PET-MAD-S 1.6 (machine-learned potential) gives TaGe2 (P6222) a Hill shear modulus of 114.7 GPa, an isotropic Young's modulus in the Voigt–Reuss–Hill (VRH) scheme of 270.3 GPa, an elastic stiffness coefficient c11 of 269.3 GPa, an elastic stiffness coefficient c12 of 41.58 GPa, an elastic stiffness coefficient c13 of 75.35 GPa and an elastic stiffness coefficient c33 of 360.8 GPa.
Measurements on VF3 (R-3c) find a = 5.17, c = 13.4 Å (VF3 type) and a density of 3.36 g/cm³ (293 K, pyknometry). r2SCAN gives vanadium trifluoride (VF₃) (R3̄c, no. 167) a unit-cell parameter a of 5.011 Å, a unit-cell parameter c of 13.53 Å, a D_calc of 3.656 g/cc, a mean nearest-neighbour distance of 1.941 Å and an average distance between V and its 6 nearest neighbours of 1.941 Å.
GFN1-xTB (tight binding) gives SiGe (Pmma, no. 51) a cell volume per atom of 23.1 Å³ per atom.
PBEsol+D3(BJ) gives Na₄SiGeSO₅ (Cm, no. 8) (remark: doubtful) a hole conductivity effective mass (directional harmonic mean) of 3.972 mₑ.
LDA predicts that PbCdSSe(112̄0) surface (R3m, no. 160) (film 4.0 angstroms in thickness) has an ionization energy of 5.32 eV.
PBE gives the (101̄0) surface plane of niobium subcarbide (Nb₂C) (P3̄m1, no. 164) (film 5.4 angstroms in thickness) a mean nearest-neighbour distance of 2.127 Å, a film thickness (nucleus to nucleus) of 3.999 Å and a shortest interatomic contact of 2.096 Å.
PBEsol predicts that a neutral O vacancy defect (site 4 of 4) in SrSc₂ZrO₆ (Pmc2₁, no. 26) (40-site supercell, all Δμ = 0 relative to the elemental phases) has a formation energy of 5.96 eV.
PBEsol gives Ba2AlTaO6 (Fm-3m) a unit-cell parameter a of 7.938 Å.
r2SCAN+rVV10 gives L12 AlFe₃(111) surface (film 6.2 angstroms in thickness) a DOS near EF (about ±0.2 eV) of 0.650 states/eV per atom and a maximum site-projected spin moment of 2.707 μB.
PBEsol predicts that BaFe₂OS₂(100) surface (Pmmn, no. 59) (film 5.8 angstroms in thickness) has an ionization energy of 3.63 eV.
r2SCAN gives Ag on the Ru site in TiRu₂Al (P4/mmm, no. 123) (dopant: Ag, 12.5%) (remark: doubtful) a DOS near EF (about ±0.4 eV) of 0.253 states/eV per atom.
Experimentally, bulk BaS (Fm-3m) has a band gap of 3.88 eV. WC gives NaCl-type barium sulphide(110) surface (film 17.8 angstroms in thickness) a calculated band gap of 1.59 eV.
In the lab, GaAs (F-43m) shows a longitudinal speed of sound of 5.12 km/s, a transverse speed of sound of 3.35 km/s (single crystal, 300 K, piezoelectrically active shear mode) and a Debye temperature of 344 K (zincblende, 300 K). PET-OMAD-S (machine-learned potential) gives zinc-blende gallium(III) arsenide a polycrystalline longitudinal elastic wave velocity vl of 4.638 km/s, a polycrystalline shear wave velocity of 2.664 km/s and a Debye temperature from elastic constants of 311.1 K.
PBE0@PBE gives the (10-10) surface of YF3 (P-3m1) (10.2 Å film) an ionization energy of 11.08 eV.
PBEsol gives the (001) surface of TaGaAs (C2) (11.3 Å film) a DOS near EF (about ±0.2 eV) of 0.523 states/eV per atom.
rigid-ion Morse (force field) gives SnGeSi₆O₁₆ (C2/m, no. 12) a cell volume per atom of 8.9 Å³ per atom.
rev-vdW-DF2 predicts that I on the Te site (next to 6 Ge) in Sc₂Ge₂Te₅ (P3̄m1, no. 164) (substitution level 1/20) has a unit-cell parameter a of 4.173 Å, a ⟨d⟩ from the doped site to its 6 NNs of 3.109 Å and a relative change in volume per atom of 0.676 %.
SevenNet-0+D3(BJ) (machine-learned potential) gives MoSeTe (R3m) a cell volume per atom of 22.4 Å³ per atom.
PBE+rVV10L gives a freestanding sheet of bismuth(III) telluride (Bi₂Te₃) a CBM depth below vacuum of 4.55 eV.
PBE gives Br substituting for Te (site 1 of 4) in NbWSe2Te2 (P3m1) (1 in 12) (remark: doubtful: the average over energy may be far from the value at the Fermi level itself, and can even change the other way) a DOS near EF (about ±0.4 eV) of 0.485 states/eV per atom.
As measured, MoTe2 (1T' (monoclinic), P21/m) has a work function of 4.5 eV (film, UPS). PBE+rVV10L predicts that a freestanding sheet of monoclinic molybdenum(IV) telluride (3-layer stack) has a work function φ of 4.51 eV.
PBE predicts that Cd on the In site (site 2 of 3) in In₃Al₂AsSb₄ (Cm, no. 8) (substitution level 1/9) (remark: doubtful) has an energy of substitution of 0.38 eV.
PBEsol gives In₂NP (P3m1, no. 156) a cell volume per atom of 20.0 Å³ per atom.
PBEsol+D3 gives a sheet of Sb2Se2Te (R-3m) (2 layers) an ionization energy of 5.08 eV.